SevenNet-0 (machine-learned potential) predicts that CdZnSeTe in R3m, No. 160 has a ΔH<sub>f</sub> of -0.6 eV atom⁻¹. PBEsol+U gives Au2TiMoO6 in P4/mmm (remark: doubtful) a DOS within ~0.2 eV of E<sub>F</sub> of 0.222 states/eV per atom. PET-MAD-S 1.6 (machine-learned potential) predicts that intermetallic TiMo in Cmmm, No. 65 ([100], [010] shear strain component = +3.6%) has an elastic strain energy of 3.456 meV atom⁻¹ and a shear stress of 1.914 GPa. RPBE+D3 gives rosiaite-type strontium metaantimonate a computed bandgap of 2.9 eV. Experiment gives it a band gap of 5.0 eV (powder, optical). DFT-PBEsol gives CaCu5-type lanthanum pentanickel in P6/mmm, No. 191 (at p = 16 GPa) a length of lattice vector a of 4.776 Å, a length of lattice vector c of 3.825 Å, a density of 9.503 g cm⁻³, an avg. NN distance r<sub>NN</sub> of 2.424 Å, a d<sub>min</sub>(La–first shell) of 2.757 Å and a first-shell La bond distance (max.) of 3.059 Å. Experimentally, LaNi5 (P6/mmm) at ambient pressure has a = 5.016 Å (295 K, neutron powder diffraction) and a density of 8.3 g/cm³ (298 K, as-cast). PBEsol+U gives SnSiO<sub>4</sub> in Cmmm, No. 65 a computed direct band gap of 2.110 eV. DFT-PBEsol predicts that intermetallic NbRu<sub>2</sub>Pt in Fm-3m, No. 225 has a lowest ω<sub>opt</sub>(Γ) (< 0 if imaginary) of 115.9 1/cm. DFT-PBEsol predicts that Ca<sub>6</sub>N<sub>2</sub>PSb in P4/mmm, No. 123 (lattice parameters set to Ca<sub>6</sub>N<sub>2</sub>PAs values) has a computed bandgap of 0.4 eV. MACE-MPA-0 (machine-learned potential) predicts that Ca<sub>2</sub>TiSnO<sub>6</sub> (calcium titanium tin oxide) in Amm2, No. 38 has a ΔH<sub>f</sub> of -2.7 eV atom⁻¹. DFT-HSE06 gives Hf<sub>3</sub>Si<sub>3</sub>N<sub>8</sub> in P31c, No. 159 a computed bandgap of 3.5 eV. PET-OMat-S (machine-learned potential) gives PbCdSSe in P4/mmm, No. 123 a lowest ω<sub>opt</sub>(Γ) (< 0 if imaginary) of -73.65 1/cm. DFT-PBE gives HfTaTi2Si4 in Pmmm a DOS within ~0.2 eV of E<sub>F</sub> of 0.556 states/eV per atom. GW (G₀W₀@PBE) predicts that w-aluminum nitride (+2.4% isotropic strain within the (11-20) plane) has a computed direct band gap of 5.487 eV. In experiments on unstrained AlN (wurtzite, P63mc), the band gap is 6.2 eV (298 K). EAM (force field) gives intermetallic CoAg in P-3m1, No. 164 a shear modulus (VRH average) of 47.11 GPa, an E<sub>Hill</sub> of 127.2 GPa, an elastic tensor component C<sub>11</sub> of 211.1 GPa, an elastic tensor component C<sub>12</sub> of 120.9 GPa, an elastic tensor component C<sub>13</sub> of 94.59 GPa and an elastic tensor component C<sub>33</sub> of 227.9 GPa. SevenNet-l3i5 (machine-learned potential) gives chalcopyrite AgInS2 in I-42d (-3% biaxial strain in the (110) plane) a mean atomic volume of 25 Å³ per atom. As measured, unstrained AgInS2 (I-42d) has a volume of 24.16 Å³/atom (diffraction). DFT-PBE gives zirconium silicate in C2, No. 5 a ΔH<sub>f</sub> of -3.0 eV atom⁻¹. In the lab, ZrSiO4 (phase not stated) shows a formation enthalpy of -2033.4 kJ/mol, or -3.5125 eV/atom (298 K). AM05+U gives Li<sub>2</sub>MnV<sub>3</sub>O<sub>8</sub> (lithium manganese vanadium oxide) in R-3m, No. 166 (at p = 2 GPa) a magnetic moment per atom of 0.6 μB per atom. HSE06@PBE predicts that MgCdW<sub>2</sub>O<sub>8</sub> (magnesium cadmium tungsten oxide) in P2, No. 3 (uniaxial ε_[001] = +3.6%, ε<sub>⊥</sub> = 0) has a computed bandgap of 4.8 eV. DFT-PBE predicts that HfZrTiN3 in P-3m1 (P-3m1 order with 33% unlike pairs) (remark: doubtful: it includes the strain energy of another functional's geometry) has a relative energy E<sub>rel</sub> (reference: P3m1 ordering) of 1.237 meV atom⁻¹. DFT (LDA) predicts that intermetallic TiW in Cmmm, No. 65 (remark: without LO-TO splitting) has a highest-frequency Γ mode without LO–TO splitting of 244 1/cm. HSE06@PBE predicts that PbZnTe<sub>2</sub> (lead zinc telluride) in P6<sub>3</sub>mc, No. 186 has a computed bandgap of 1.0 eV. r2SCAN+D3(BJ) gives ScCu<sub>2</sub>InO<sub>4</sub> (scandium copper indium oxide) in C2/m, No. 12 (remark: doubtful: it includes the strain energy of another functional's geometry) a ΔH<sub>f</sub> of -1.9 eV atom⁻¹. DFT-PBE gives V6BiSb in P-6m2 a DOS within ~0.2 eV of E<sub>F</sub> of 0.877 states/eV per atom. DFT-PBE predicts that diplatinum silicide in P6<sub>3</sub>/mmc, No. 194 (at p = 10 GPa) has a DOS within ~0.2 eV of E<sub>F</sub> of 0.435 states/eV per atom. r2SCAN+D3(BJ) predicts that silicon diselenide in Ibam, No. 72 (-3.6% uniaxial strain parallel to [001]) has a m<sub>e</sub>* of 0.72 m_e. DFT (LDA) predicts that Mo4SSe7 in P3m1 (-1.5% biaxial strain in the (0001) plane, other dimensions held) has a computed bandgap of 0.5 eV. MACE-MPA-0 (machine-learned potential) predicts that CdZnSn<sub>2</sub>Sb<sub>4</sub> (cadmium zinc tin antimonide) in I-4, No. 82 (-2% uniaxial strain parallel to [100]) has a mean atomic volume of 34 Å³ per atom. DFT-r2SCAN gives ScH2F in P4/mmm a ΔH<sub>f</sub> of -1.6 eV atom⁻¹. r2SCAN+D3(BJ) gives CdI2-type magnesium iodide (-1.6% isotropic strain within the (0001) plane) a length of lattice vector a of 4.087 Å, a length of lattice vector c of 6.962 Å, a density of 4.585 g cm⁻³, an avg. NN distance r<sub>NN</sub> of 2.902 Å, a d<sub>min</sub>(Mg–first shell) of 2.902 Å and a first-shell Mg bond distance (max.) of 2.902 Å. Experiment gives unstrained MgI2 (hexagonal, P-3m1) a = 4.148, c = 6.894 Å and a density of 4.43 g/cm³. DFT-PBEsol predicts that Co<sub>3</sub>Zn<sub>2</sub>O<sub>8</sub> (cobalt zinc oxide) in P6<sub>3</sub>mc, No. 186 (+1% isotropic strain within the (0001) plane) has a magnetic moment per atom of 0.2 μB per atom. optB88-vdW predicts that 4H-germanium carbide in P6<sub>3</sub>mc, No. 186 (initial space group P63mc, form 2) has an energy relative to the P3m1 phase of -0.03 meV atom⁻¹. PET-OMat-S (machine-learned potential) gives Nb<sub>2</sub>W<sub>3</sub>C<sub>2</sub>N<sub>3</sub> in Pm, No. 6 (+2% isotropic strain within the (010) plane) a mean atomic volume of 11 Å³ per atom.